- gallium monosulfide in #160, 2D slab, 3 layers: DFT (LDA) computed energy gap 1.70 eV [observed: GaS (3-layer polytype, R3m): band gap 2.53 eV (nanostructure, optical)]
- CsNiCl3-type cesium cadmium tribromide: DFT-PBEsol ΔEf -1.41 eV atom⁻¹ [observed: formation enthalpy -743 kJ/mol (powder, 298.1 K, solution calorimetry)]
- titanium molybdenum silicide (TiMoSi2) in #31, neutral Mo antisite on the Ti site, 32-atom cell: DFT-PBE density of states N(E) averaged over approximately EF ± 0.4 eV 0.603 states/eV per atom
- PtPdSe2S2(001) in #14, 5.6 Å film: TPSS ionization energy 5.13 eV
- orthorhombic PtSi in Pnma, (100) surface, 11.2 Å film: DFT-PBEsol computed energy gap 0.00 eV [observed: bulk PtSi (B31, Pnma): band gap 0 eV (a metal, no gap)]
- intermetallic PdNi4(100) in #12, 3.6 Å film: DFT-PBEsol magnetic moment per atom 0.67 μB per atom
- scandium copper indium oxide (ScCu2InO4) in #12, (010)-oriented surface, 6.5 Å film: HSEsol conduction band minimum below the vacuum level 3.32 eV
- intermetallic PtCuAl4 in #67, Al-site In (next to 11 Al and 4 Pt), 1 in 24: DFT-PBE a-axis lattice constant 5.237 Å, lattice parameter b 8.620 Å, cell length c 8.533 Å, avg. dopant–NN distance (15 neighbors) 3.107 Å, volume change per atom 1.325 %
- VCrPt4 in C2/m, (100) surface, 12.6 Å film: DFT-PBE (remark: not the ground state) mean nearest-neighbour distance 2.672 Å, film thickness measured between the outermost atomic centers 11.14 Å, minimum distance between any two atoms 2.634 Å
- intermetallic CuFe(11-20) in #166, 8.7 Å film: DFT-PBEsol vacuum work function 4.36 eV
- Na2Mg2SbAs in #51: DFT-PBEsol ΔEf -0.56 eV atom⁻¹
- LiAlPI in #160, Li-site Mg, 1 in 7: DFT (LDA) energy of substitution -0.61 eV
- intermetallic NbRh, thin (110)-oriented layer, about 8 Å thick, with Cu for the outermost Rh: DFT-PBEsol density of states N(E) averaged over approximately EF ± 0.2 eV 1.096 states/eV per atom
- Al2TeSe in #160, 2D slab, 2 layers: PBE+D3(BJ) average electron effective mass 0.43 m₀
- lithium bismuthate(11-20) in #167, 8.1 Å film: DFT-PBE conduction band minimum below the vacuum level 7.15 eV
- WC-type molybdenum monophosphide(11-20), 6.5 Å film: DFT-PBE mean nearest-neighbour distance 2.411 Å, film thickness measured between the outermost atomic centers 5.114 Å, minimum distance between any two atoms 2.376 Å
- theta-Al2O3 in C2/m, (100) surface, 11.5 Å film: DFT-PBE ionization energy 6.92 eV
- sodium indium sulfide (NaInS2) in #166, (11-20)-oriented surface, 5.7 Å film: HSE06@PBE conduction band minimum below the vacuum level 3.20 eV
- B-type Sc2O3 in C2/m, (100) surface, 4.3 Å film: DFT-PBEsol mean nearest-neighbour distance 2.020 Å, film thickness measured between the outermost atomic centers 3.482 Å, minimum distance between any two atoms 1.982 Å
- diarsenic tritelluride, 2D slab: PBE+rVV10L conduction band minimum below the vacuum level 4.12 eV
- W3GeSi5 in #42, neutral missing Si atom (next to 1 Ge, 4 Si and 5 W), 27-atom cell, from the pure elements: DFT (LDA) (remark: doubtful: it includes the strain energy of another functional's geometry) E_f 2.80 eV
- thorium cobalt nitride (Th2CoN3) in #71, (100)-oriented surface, 5.3 Å film: DFT-PBEsol vacuum work function 3.70 eV
- elemental silicon(001) in #206, 6.7 Å film, hydrogen-capped: DFT-PBE conduction band minimum below the vacuum level 3.65 eV
- In3GaP2As2 in #38: DFT-PBEsol a-axis lattice constant 4.159 Å, lattice parameter b 8.290 Å, cell length c 11.75 Å